Simulation summary

Calculations on Mo3TaS5Te3 (P3m1) with HSE06+D3(BJ) yield a calculated band gap E_g of 0.0 eV.
Calculations on NiO (I4/m) with r2SCAN yield a density of states within about 0.2 eV of the Fermi energy of 0.502 states/eV per atom.
Calculations on CdInTlGeTe4 (I222) with r2SCAN yield a volume per atom of 32 Å³ per atom.
Calculations on NiCo3Ti2SiGe3 (P1) (ε = +2% along [100], all other strain components zero) with HSE06 yield a calculated band gap E_g of 0.0 eV.
With HSE06, we obtain for YCo2Si2 (Fmmm) (on the lattice of UCo2Si2) a density of states within about 0.4 eV of the Fermi energy of 0.245 states/eV per atom.
Calculations on Ru2LaSi (Cmcm) with r2SCAN yield a density of states within about 0.2 eV of the Fermi energy of 0.563 states/eV per atom.
Calculations on CuPS3 (P4_2/mnm) (4 GPa) with GAM yield a volume per atom of 20 Å³ per atom.
With SOGGA, we obtain for Zn2RbI5 (C2) (remark: doubtful) a directionally averaged hole effective mass (harmonic mean) of 0.976 m_0.
Calculations on NpP2 (P4/nmm) with PET-OMat-S (machine-learned potential) yield a volume per atom of 18 Å³ per atom.
With HISS, we obtain for α-cobalt metal (P6_3/mmc) (under uniaxial strain of -2.4% in the [1-100] direction) a calculated band gap E_g of 0.0 eV. Experiment gives unstrained Co (P63/mmc) a band gap of 0 eV (a metal, no gap).
With HSE03, we obtain for Pb2Ag2La (I4/mmm) a calculated band gap E_g of 0.0 eV.
With LDA, we obtain for NiNb2Sb (P2_1/m) (remark: doubtful: it includes the strain energy of another functional's geometry) a ΔH_f of -0.2 eV/atom.